Simulation summary

When monoclinic TiVO4 (space group Pc) (biaxially strained by +1.5% in the (001) plane) is calculated with PET-OMat-S (machine-learned potential), the strain energy is 4.230 meV/atom and the average in-plane stress (tensile positive) is 4.248 GPa.
When brownmillerite Sr2In2O5 is calculated with DFT-PBEsol, the CBM effective mass is 0.30 m_e.
When monoclinic In3Na5O4 (space group Cm) is calculated with DFT (r2SCAN), the D(E) averaged from about 0.4 eV below to about 0.4 eV above EF is 0.169 states/eV per atom.
When orthorhombic HfZrN (space group Cmmm) (+2% axial strain along [010] at fixed cross-section) is calculated with DFT (r2SCAN), the frequency of the lowest Γ-point optical mode (negative values denote imaginary frequencies) is 22.93 cm^-1.
When CaV4O8 (space group R-3m) is calculated with DFT-PBEsol, the magnetic moment per atom is 0.32 μB/atom.
When tetragonal HfGeO4 (hafnium germanate) (space group P-4m2) is calculated with DFT-PBE (remark: without LO-TO splitting), the maximum zone-center phonon frequency (no LO-TO splitting) is 695 cm^-1.
When cubic CoNi (space group Pm-3m) is calculated with EAM (force field), the ΔE (vs. P4/nmm phase) is 48.69 meV/atom.
We ran DFT-PBE on tetragonal TaPtGe (space group P4/nmm) and found that its volume per atom is 17.4 Å3/atom.
When tetragonal MoOS (space group P4/nmm) is calculated with PBE+D3(BJ), the D(E) averaged from about 0.2 eV below to about 0.2 eV above EF is 0.569 states/eV per atom.
When fluorite-type platinum dialuminide (space group Fm-3m) (+2% biaxial (001) strain at constant perpendicular cell length) is calculated with MS2, the D(E) averaged from about 0.2 eV below to about 0.2 eV above EF is 0.397 states/eV per atom and the mean magnitude of the group velocity on the Fermi surface is 9.934 10⁵ m/s.
We ran vdW-DF2 on rhombohedral Cr2Se2Te (space group R3m) (remark: doubtful: it includes the strain energy of another functional's geometry) and found that its formation energy per atom is -0.35 eV atom⁻¹.
We ran DFT (r2SCAN) on PtNi4CuAl6 (space group Pm) (+0.5% uniaxial strain along [010]) and found that its D(E) averaged from about 0.4 eV below to about 0.4 eV above EF is 0.311 states/eV per atom.
When Pb2TiRuO6 (space group I4/m) is calculated with DFT-PBE, the formation energy per atom is -1.61 eV atom⁻¹.
We ran DFT-PBE on monoclinic Y4AsO4Cl (space group P2/m) (uniaxial strain ∥ [010]: -0.5%) (remark: doubtful) and found that its mh* (harmonic average over directions) is 0.684 m_e.
When orthorhombic Ag3Cu3Sn2 (space group Pmm2) (biaxially strained by +0.75% in the (100) plane) is calculated with DFT (LDA), the calculated energy band gap is 0.00 eV.
When hexagonal SiO2 (silica) (space group P6222) (biaxially strained by +2.4% in the (0001) plane) is calculated with DFT-PBE, the out-of-plane strain normal to (0001) is -2.922 %.
When monoclinic Al4GaP4Sb (space group Cm) (biaxially strained by -3% in the (001) plane) is calculated with HSE06@PBE, the calculated Eg^dir is 1.215 eV.
We ran SCAN on Sn3C2Ge (space group P3m1) and found that its D(E) averaged from about 0.2 eV below to about 0.2 eV above EF is 0.172 states/eV per atom.
When orthorhombic RuCuAl4 (space group Cmmm) (+2% biaxial (100) strain at constant perpendicular cell length) is calculated with PET-MAD-S 1.6 (machine-learned potential), the strain energy is 9.524 meV/atom and the average in-plane stress (tensile positive) is 5.284 GPa.
We ran MACE-MPA-0 (machine-learned potential) on trigonal Cu2MgSnS4 (copper magnesium tin sulfide) (space group P-3m1) and found that its volume per atom is 23.7 Å3/atom.
When CdMnSSe (space group R3m) (+2% biaxial strain in the (0001) plane) is calculated with SevenNet-0 (machine-learned potential), the strain energy is 6.340 meV/atom and the average in-plane stress (tensile positive) is 2.447 GPa.
When monoclinic Sn2Ge2SeTe3 (space group Pm) (biaxially strained by +1% in the (001) plane) is calculated with r2SCAN+rVV10, the b-axis length is 4.236 Å, the c-axis length is 11.81 Å, the volumetric mass density is 5.920 g/cm^3, the mean distance to the closest neighbouring atom is 2.728 Å, the shortest Se–neighbor distance in the first coordination shell is 2.511 Å and the distance from selenium to the furthest atom in its first coordination sphere is 2.802 Å.
When Zn2GeSiN4 (space group Pc) (+2.25% biaxial strain in the (001) plane) is calculated with r2SCAN+D3(BJ), the calculated energy band gap is 2.87 eV.
When monoclinic potassium hexachlorostannate (biaxially strained by +0.8% in the (010) plane) is calculated with DFT (r2SCAN), the volume per atom is 28.5 Å3/atom. Experimentally, unstrained K2SnCl6 (P4/mnc) has a volume of 27.61 Å³/atom (diffraction).
When orthorhombic Ta3Hf4TiSi8 (space group Pmm2) is calculated with DFT-PBEsol (remark: doubtful: it includes the strain energy of another functional's geometry), the formation energy per atom is -0.43 eV atom⁻¹.
When cubic scandium nitride (+2.4% axial strain along [110] at fixed cross-section) is calculated with PET-MAD-S 1.6 (machine-learned potential) (remark: without LO-TO splitting), the maximum zone-center phonon frequency (no LO-TO splitting) is 366 cm^-1. In experiments on ScN (Fm-3m), the highest zone-centre phonon is 340.7 cm⁻¹ (film, spectroscopic ellipsometry).
When trigonal ordered Sn0.5Si0.5O2 (space group P-3m1) is calculated with DFT-PBEsol, the calculated energy band gap is 1.95 eV.
When tetragonal ordered Sn0.5Ge0.5Te (space group P4mm) is calculated with r2SCAN+rVV10, the formation energy per atom is 0.09 eV atom⁻¹.
We ran DFT-PBEsol on dhcp copper (+1.5% axial strain along [11-20] at fixed cross-section) and found that its total DOS at the Fermi energy is 0.298 states/eV per atom, its mean magnitude of the group velocity on the Fermi surface is 10.01 10⁵ m/s, its strain energy is 1.748 meV/atom and its σ (uniaxial, tension positive) is 3.748 GPa.
When orthorhombic ScPb2TaO6 (space group Pmm2) (uniaxial strain ∥ [001]: -1%) is calculated with DFT (r2SCAN), the CBM effective mass is 0.34 m_e.
When KH2PO3Te (space group Cm) is calculated with DFT-PBEsol, the average distance from the Te site to its first coordination shell is 2.372 Å.
We ran DFT-PBEsol on trigonal Cd6SeTe5 (space group P3m1) and found that its volume per atom is 32.8 Å3/atom.